Simulation summary

1. Y₃AlO₆ (Cm, No. 8), -2.4% biaxial strain parallel to (001): DFT (PBEsol) volume 13.4 Å³/atom
2. tetragonal PbTiO₃ (P4mm, No. 99): SCAN (remark: doubtful: it relaxed to a cell whose proportions differ from the given one's by over 8%) volume 12.8 Å³/atom [experiment: volume 12.66 Å³/atom (90 K, diffraction)]
3. 4Hb-TaS2 (P63/mmc): PBE+D3(BJ) volume 18.4 Å³/atom [experiment: TaS2 (Fmm2): volume 35.06 Å³/atom (diffraction)]
4. NiAs-type SnCu, -4.5% strain applied along the [0001] axis: PET-OMat-S (machine-learned potential) volume 19.1 Å³/atom [experiment: unstrained SnCu (P63/mmc): volume 19.33 Å³/atom (diffraction)]
5. ZnSe (Fm3̄m, No. 225): PET-OMat-S (machine-learned potential) volume 19.5 Å³/atom [experiment: ZnSe (F-43m): volume 22.55 Å³/atom (diffraction)]
6. ordered Rb₀.₅K₀.₅Au (Fm3̄m, No. 225), 1 GPa: DFT (PBEsol) volume 29.4 Å³/atom
7. Mn₆CBi₄ (P6₃/mmc, No. 194): DFT (PBE) volume 18.6 Å³/atom
8. BaPd₂Sb₂ (P4/mmm, No. 123), -2% biaxial strain parallel to (001): CHGNet 0.3.0 (machine-learned potential) volume 26.1 Å³/atom
9. Ga₃AlP₃As (Cm, No. 8), +2% biaxial strain parallel to (001): GFN1-xTB (tight binding) volume 22.9 Å³/atom
10. ordered Sn₀.₃₇₅Si₀.₆₂₅ (R3m, No. 160): DFT (PBE) volume 26.0 Å³/atom
11. 2H-ScCuO2 (P63/mmc), -1.6% biaxial strain in the (0001) plane: PET-OMat-S (machine-learned potential) volume 12.8 Å³/atom [experiment: unstrained ScCuO2 (P63/mmc): volume 12.79 Å³/atom (300 K, diffraction)]
12. ordered Ge₀.₂₅Si₀.₇₅ (C2, No. 5): DFT (r2SCAN) volume 19.0 Å³/atom